Compound  Symmetry  System  Method  Remark  Result  measured
ordered Mg0.2Cd0.8Te  R3m, No. 160  -  DFT (PBEsol)  -  conduction-band effective mass 0.08 mₑ  -
TiCo3B  Pm-3m, No. 221  -  DFT (PBEsol)  -  ΔEf -0.37 eV atom⁻¹  -
RbTlCuAuI4  C2, No. 5  -0.5% uniaxial strain along [100]  HSE06 hybrid DFT  -  frequency of the lowest Γ-point optical mode (negative values denote imaginary frequencies) 19.06 cm^-1  -
Ba2FeO2F2  I4/mmm  on the lattice of Sr2FeO2F2  HSE06 hybrid DFT  -  frequency of the lowest Γ-point optical mode (negative values denote imaginary frequencies) 103.3 cm^-1  -
rhombohedral lanthanum iron oxide  -  at 7.5 GPa  DFT (PBEsol)  doubtful  average volume per atom 10.7 Å³/atom  LaFeO3 (Pnma) at ambient pressure: volume = 12.14 Å³/atom (275 K, diffraction)
InAlB2P4  Pmm2, No. 25  -  DFT (PBEsol)  -  modulus of rigidity (Hill average) 64.41 GPa; VRH Young's modulus 161.2 GPa; Poisson's ratio (Hill) 0.251; Vickers hardness HV from an empirical formula 9.726 GPa; polycrystalline longitudinal sound velocity 7.343 km/s  -
Cd4S2SeTe  I-42m, No. 121  -  vdW-DF3-opt2  -  conduction-band effective mass 0.06 mₑ  -
Cs2PdH4  P42/mnm, No. 136  +3.6% uniaxial strain along [001], other dimensions held  DFT (PBEsol)  -  E(ε) − E(0) 1.638 meV per atom; uniaxial stress σ (positive in tension) 0.616 GPa  -
Sn2GeSi5  P-42m  -  HSE06 hybrid DFT  without LO-TO splitting  ω_max(Γ) 449 cm^-1  -
Ta2O5  Pmmn  -1% biaxial strain in the (001) plane  r2SCAN meta-GGA  -  lattice parameter a 3.798 angstrom; b-axis length 12.87 angstrom; unit-cell parameter c 3.901 angstrom; density 7.695 g/cc; mean nearest-neighbor separation 1.882 angstrom; minimum first-shell coordination distance d_min of O 1.836 angstrom  unstrained Ta2O5 (phase not stated): density = 7.93 g/cm³ (298 K)
Mg2Ta2O7  Fd-3m, No. 227  -  HSE06 hybrid DFT  -  theoretical VBM–CBM gap 4.48 eV  -
Cs2HgClBr3  Immm, No. 71  +1% biaxial strain in the (100) plane  r2SCAN meta-GGA  -  frequency of the lowest Γ-point optical mode (negative values denote imaginary frequencies) 30.34 cm^-1; ⟨ε∞⟩ 3.338; directionally averaged long-wavelength refractive index 1.827  -
LaYGa2Ge2  P-3m1  -  HSEsol  -  density of states N(E) averaged over approximately EF ± 0.2 eV 0.183 states/eV per atom  -
CsRbLi2Zn2O4  C222, No. 21  +2% uniaxial strain along [001], other dimensions held  DSH  -  theoretical direct band gap 5.724 eV  -
WHfVO6  P312  -  PET-OMat-S (machine-learned potential)  not the ground state  average volume per atom 11.6 Å³/atom  -
CaPdNiP2  I-4m2  +1.2% uniaxial strain along [001]  HSE06 hybrid DFT  without LO-TO splitting  ω_max(Γ) 420 cm^-1  -
B3 beryllium monosulfide  -  -  r2SCAN meta-GGA  -  κl,avg (300 K) 150.2 W/mK; average lattice thermal conductivity of the isotopically pure crystal at room temperature 163.5 W/mK  -
TaNbAsP  Imm2  -  HSE06 hybrid DFT  doubtful: it includes the strain energy of another functional's geometry  ΔEf -0.97 eV atom⁻¹  -
InGa2P2As  I-4m2, No. 119  -  GFN1-xTB (tight binding)  -  average volume per atom 23.7 Å³/atom  -
Ba2ZrPbO6  Fm-3m, No. 225  -1% uniaxial strain along [111]  DFT (PBEsol)  -  theoretical VBM–CBM gap 2.39 eV  -
In2Al3N4As  R3m, No. 160  -  DFT (PBEsol)  -  density of states N(E) averaged over approximately EF ± 0.2 eV 0.112 states/eV per atom  -
MnPt7  Fm-3m, No. 225  -  DFT-LDA  not the ground state  net magnetization 0.61 μ_B/atom  -
ordered Hf0.125Ti0.125Zr0.75  Cmmm, No. 65  -  SOGGA  -  average volume per atom 21.2 Å³/atom  -
CaCuTeF  P4/nmm, No. 129  -1.5% biaxial strain in the (001) plane  vdW-DF3-opt2  -  theoretical VBM–CBM gap 1.65 eV  -